Calculated properties

DFT (PBE) predicts that a neutral Nb-on-Al antisite in full-Heusler NbFe2Al (Fm-3m) (32-atom cell, from the pure elements) has a defect formation enthalpy ΔHf of 1.9 eV.
DFT (PBE) predicts that B20 manganese silicide(001) (6.8 Å film) has an average nearest-neighbor distance ⟨dNN⟩ of 2.349 Å, a vertical distance between the film's topmost and bottommost nuclei of 5.344 Å and a minimum interatomic distance of 2.328 Å.
DFT (PBEsol) gives La4Zr2SiO12 (R-3) (remark: doubtful: the cell and its end members may not have kept one structure) a La4Zr3O12–La4Si3O12 mixing energy (R-3 endmembers as reference) of 13.83 meV/atom.
r2SCAN meta-GGA predicts that sodium plumbite(010) (#19) (13.5 Å film) has a computed band-gap energy of 2.5 eV.
DFT-LDA gives hafnium(IV) chloride (#13) a me* of 1.65 m0.
DFT (PBEsol) gives the (010) surface of W2Si3Ge (Amm2) (4.6 Å film) (remark: doubtful) a density of states within about 0.2 eV of the Fermi energy of 0.790 states/eV per atom.
DFT (PBE) predicts that a neutral Lu vacancy in LuRu2Si2 (I4/mmm) (25-atom cell, from the pure elements) has a defect formation enthalpy ΔHf of 4.5 eV.
rVV10 predicts that Ga4Te2SeS (#8) has a directionally averaged hole effective mass (harmonic mean) of 0.223 m0, an isotropic shear modulus μ (Hill approximation) of 15.09 GPa, a VRH-averaged elastic modulus E of 38.52 GPa, a maximum phonon frequency at Γ (simulation cell) of 290.8 cm⁻¹, a Ga4Se3S–Ga4Te3S mixing energy (Cm endmembers as reference) of 1.053 meV/atom and a ν (Hill average) of 0.276.
r2SCAN meta-GGA predicts that Pb2Pd(101) (#140) (6.8 Å film) has a workfunction of 4.0 eV.
DFT (PBE) gives the (110) surface of Ni2GeSi (Pmm2) (6.8 Å film) a density of states within about 0.2 eV of the Fermi energy of 0.370 states/eV per atom.
PBE+D3(BJ) predicts that a sheet of TlGaSeTe (R3m) (2 layers) has an average nearest-neighbor distance ⟨dNN⟩ of 2.663 Å, a thickness t measured between outermost atomic centres of 13.56 Å and a mean spacing of neighbouring layers of 8.245 Å.
DFT (PBEsol) gives neutral selenium on the tellurium site (Se(Te)) in a sheet of Ga2TeSe (36-atom cell) (remark: doubtful) an EA of 4.5 eV.
DFT (PBE) predicts that Sn7Ge (#215) has a mean atomic volume of 35 Å3/atom.
PBE+D3(BJ) gives AsPN2F4 (#8) a lattice parameter a of 5.417 Å, a cell parameter along the b axis of 8.713 Å and a length of lattice vector c of 5.010 Å.
PBE0@PBE gives the (001) surface of rock-salt RbCl (Fm-3m) (16.3 Å film) a computed band-gap energy of 6.8 eV. Experimentally, bulk RbCl (rocksalt, Fm-3m) has a band gap of 8.2 eV (80 K, direct, Γ15(3/2)-Γ1 interband threshold, optical absorption).
DFT (PBE) gives antimony substituting for magnesium (Sb(Mg)) in magnesium monoxide (1 in 16) a M_tot per cell of 0.969 μ_B and a highest spin magnetic moment among all atomic sites of 0.113 μ_B.
HSE06 hybrid DFT gives SnGeTe2 (#6) (remark: doubtful: it includes the strain energy of another functional's geometry) a GeTe–SnTe mixing energy (R3m endmembers as reference) of 23.91 meV/atom.
DFT (PBEsol) gives an atomically thin sheet of MoWSe4 (#59) (2 layers) an E_vac − E_VBM of 5.0 eV.
SevenNet-l3i5 (machine-learned potential) predicts that SnSi5C6 (P31m) has an elastic stiffness coefficient c44 of 101.8 GPa, a ν (Hill average) of 0.250, a Vickers hardness (empirical model) of 17.93 GPa, a longitudinal wave velocity of the polycrystalline aggregate of 9.350 km/s, a polycrystalline transverse sound velocity of 5.396 km/s and a θD^el of 796.3 K.
HSE06 hybrid DFT predicts that InScN2(010) (#12) (8.1 Å film) has a computed minimum direct band gap of 0.628 eV.
DFT (PBEsol) predicts that Bi2Cu(101) (#140) (8.8 Å film) has a workfunction of 4.1 eV.
r2SCAN meta-GGA predicts that a sheet of CrPS4 (C2/m) (1 layer) has an E_vac − E_VBM of 6.1 eV.
LAK gives Pd3PtGe2Si2 (#6) a density of states within about 0.4 eV of the Fermi energy of 0.288 states/eV per atom.
r2SCAN meta-GGA gives TiNb2HfC4(010) (#12) (4.7 Å film) a computed band-gap energy of 0.0 eV.
DFT (PBE) predicts that PdFeV2(110) (#123) (7.6 Å film) (remark: doubtful) has a workfunction of 4.5 eV.
DFT (PBEsol) predicts that gallium substituting for indium (Ga(In)) in InY3N4 (#139) (1 in 4) has a substitution energy of 0.2 eV.
DFT (PBE) predicts that a neutral oxygen monovacancy (V(O)) (next to 1 Zr) in lead zirconate titanate 50/50 (#99) (30-atom cell) has a computed largest spacing between adjacent energy levels near the Fermi level of 1.233 eV and a computed energy gap between occupied and unoccupied states of 0.907 eV.
DFT (PBEsol) gives LuOs2 (P63/mmc) a lattice parameter a of 5.213 Å and a length of lattice vector c of 8.683 Å. Experimentally, it has a = 5.254, c = 8.661 Å (C14).
DFT (PBE) predicts that SiGe2N4 (Imma) has a mean atomic volume of 10 Å3/atom.
PET-OMat-S (machine-learned potential) predicts that copper manganese tin sulfide (#42) has a mean atomic volume of 21 Å3/atom.
DFT (PBEsol) predicts that diiron arsenide (#129) has a computed band-gap energy of 0.0 eV. As measured, it has a band gap of 0 eV (metallic, no gap).
DFT-LDA gives a sheet of Bi2Sb2SeTe5 an EA of 4.8 eV.